First-principles data

formula; space group; experimental value; theory; remark; stiffness matrix element C33 [GPa]; stiffness matrix element C44 [GPa]; stiffness matrix element C66 [GPa]
CeRhAs; Pnma; -; PBE+D3; -; 224; 53.8; 47.9
cubanite (CuFe₂S₃); Pnma; -; AM05; it relaxed far from the starting structure; 117; 33.6; 29.1
wurtzite CuH; -; -; rVV10; -; 143; 29.7; 30.0
BaMgF4; Cmc21; -; vdW-DF2; -; 93.6; 21.5; 29.5
brucite Mg(OH)2; P-3m1; C33 46.3 GPa (brucite, trigonal, single crystal, 300 K, Brillouin scattering), C44 21.7 GPa (brucite, trigonal, single crystal, 300 K, Brillouin scattering); r2SCAN+D3; -; 81.4; 32.1; 64.2
Cr3C2; Pnma; -; optB88-vdW; -; 490; 223; 233
Ti₅Si₃; P6₃/mcm; C33 268 GPa (hexagonal Ti5Si3, 298 K), C44 93 GPa (hexagonal Ti5Si3, 298 K), C66 89.3 GPa (single crystal, rectangular parallelepiped resonance); LAK; -; 294; 105; 96.3
zinc-blende CdTe; F-43m; C44 19.9 GPa (cubic, single crystal); DFT (LDA); -; 58.3; 21.6; 21.6
CsCl-type CsBr; Pm-3m; C44 7.5 GPa (CsCl structure, single crystal, 298 K, adiabatic, ultrasonic); r2SCAN0; -; 31.3; 8.3; 8.3
cubic perovskite SrTiO₃; -; C44 121.5 GPa (single crystal, 300 K); vdW-DF3-opt2; -; 342; 115; 115
perovskite BaSnO₃; -; -; AM05; -; 277; 94.4; 94.4
perovskite KMgF₃; -; C44 49.83 GPa; AM05; -; 126; 44.2; 44.2
smithsonite (ZnCO₃); R-3c; -; r2SCAN0; -; 174; 49.1; 80.4
Nb2CAs MAX phase; P63/mmc; -; optB88-vdW; -; 342; 162; 108
monoclinic CsH₂PO₄; P2₁/m; -; r2SCAN+rVV10; -; 43.5; 10.0; 11.7
scheelite-type PbMoO₄; -; C33 93.2 GPa (single crystal), C44 26.4 GPa (wulfenite, single crystal, 298 K), C66 33.7 GPa (wulfenite, 298 K); BLYP; -; 77.7; 20.4; 27.7